Compound; Space group; System; Theory; Remark; Result; experimental value
In2Se4Zn; I-4; +2% biaxial strain in (001), no Poisson relaxation; GGA-PBE; -; lowest optical phonon at the zone centre (negative if imaginary) 65.72 cm⁻¹; -
AgCuS4Sc2; I-4; -; MACE-MPA-0 (machine-learned potential); -; volume 23 Å³/atom; -
Ge3Hf3N16Si6; P1; -; PET-OMat-S+D3(BJ) (machine-learned potential); -; "shear modulus (Hill average) 74.53 GPa; Young's modulus (Hill average) 193.1 GPa; Poisson's ratio (Hill average) 0.295; longitudinal speed of sound in a polycrystal 6.816 km/s; transverse speed of sound in a polycrystal 3.673 km/s; elastic Debye temperature 528.8 K"; -
calcite-type BFeO3; -; -0.8% axial strain in the [0001] direction; GGA-PBEsol; not the ground state; "density of states within about 0.2 eV of the Fermi level 0.760 states/eV per atom; spin polarisation near the Fermi level -40.66 %; largest spin moment on one atom 3.835 μB; energy relative to the unstrained cell 0.336 meV/atom; uniaxial stress, positive in tension -1.391 GPa"; unstrained BFeO3 (R-3c): ordered moment 4.7 μB (for Fe, at 77 K)
YTi2Si2; P-3m1; -; GGA-PBEsol; -; "density 3.953 g/cm³; mean distance to the nearest neighbour 2.606 Å; lattice constant a 4.066 Å; lattice constant c 7.065 Å; mean distance from the Ti site to its 4 nearest neighbours 2.562 Å"; -
CaO4S; F-43m; pressurized to 3 GPa; PET-OMat-S (machine-learned potential); -; volume 24 Å³/atom; CaO4S (Cmcm) at ambient pressure: volume 12.73 Å³/atom (diffraction)
rock-salt CZr; -; -; RPBE+SOC; -; volume 13 Å³/atom; volume 12.98 Å³/atom (298 K, diffraction)
CuGaTe2; C2/m; in the CuInTe2 lattice; GGA-PBE; -; "density of states within about 0.2 eV of the Fermi level 0.701 states/eV per atom; mean Fermi velocity 5.759 10⁵ m/s"; -
ordered In0.5Al0.5P; P3m1; -; GGA-PBE; -; "density 3.595 g/cm³; mean distance to the nearest neighbour 2.447 Å; lattice constant a 4.048 Å; lattice constant c 19.90 Å; mean distance from the Al site to its 4 nearest neighbours 2.431 Å"; -
BInN2; P3m1; -; r²SCAN; -; volume 11 Å³/atom; -
Ag2Cu3In2Ni; R3m; pressurized to 3 GPa; LDA; -; density of states within about 0.2 eV of the Fermi level 0.344 states/eV per atom; -
h-MgO; P63/mmc; -2.4% biaxial strain in the (11-20) plane; rigid-ion Morse (force field); without LO-TO splitting; highest zone-center phonon frequency 652 cm-1; unstrained MgO (rocksalt, Fm-3m): highest zone-centre phonon 401 cm⁻¹ (powder, IR absorption)
Al6BiSb5; P-4m2; -; optB88-vdW; -; calculated smallest direct gap 0.988 eV; -
ordered GaSe0.5S0.5; -; two-dimensional (2D) nanosheet; r²SCAN; -; lowest optical phonon at the zone centre (negative if imaginary) 65.82 cm⁻¹; -
Co8MoTaTi2; P3m1; -; PBE+rVV10L; -; net magnetic moment 0.4 μB/atom; -
wurtzite GaN; -; biaxially strained by -1.5% in the (0001) plane; vdW-DF2; -; "energy relative to the unstrained cell 6.557 meV/atom; mean in-plane stress, positive in tension -5.577 GPa"; -